DFT results

Nb5V5Ge6 (Amm2, #38)
functional: r²SCAN
volume: 15.3 Å³/atom

Mg2Pd5Bi (Pbam, #55)
functional: r²SCAN
volume: 16.5 Å³/atom

Cu6Ga (R-3)
functional: r²SCAN
volume: 11.9 Å³/atom

Mg2AgAu (P4/mmm, #123)
functional: r²SCAN
volume: 17.8 Å³/atom

CsPbNbS4 (P21/m, #11)
functional: r²SCAN+rVV10
volume: 30.9 Å³/atom

K(IF5)2(HF2) (I4/mcm, #140)
functional: r²SCAN
volume: 15.9 Å³/atom
measured: volume 15.53 Å³/atom (113 K, diffraction)

SrCa5 (Cm, #8)
functional: r²SCAN
volume: 45.5 Å³/atom

BaEuI2Br2 (P2/c, #13)
functional: r²SCAN+rVV10
volume: 40.5 Å³/atom